formula & space group & measured & theory & volume [Å³ per atom] \\
\hline
Cu2BaO2 & I41/amd & volume 16.48 Å³/atom (diffraction) & MACE-MPA-0 (machine-learned potential) & 16.9 \\